First-principles data

Crystal & Symmetry & Case & Theory & Result & experiment \\
\hline
SrZn$_2$Y & Fm$\bar{3}$m, #225 & - & DFT-HSE06 & theoretical electronic band gap 0.00 eV & - \\
TeSeO$_6$ & R$\bar{3}$, #148 & uniaxial strain ∥ [0001]: +1.2% & DFT-r2SCAN & volume 10.5 Å³/atom & - \\
AuIn$_2$ & Fm$\bar{3}$m, #225 & - & DFT-HSE06 & volume 23.8 Å³/atom & volume 22.91 Å³/atom (diffraction) \\
Ta2W2Cu & I4/mmm & - & DFT-r2SCAN & lowest zone-centre optic mode frequency (negative when imaginary) 100.8 cm^-1; phonon resistivity ρ$_{ph}$ perpendicular to c at room temperature 32.22 μΩ-cm; phonon contribution to the c-axis resistivity at room temperature 48.95 μΩ-cm; e-ph coupling constant 0.626; 300 K electron mean free path 4.781 nm & - \\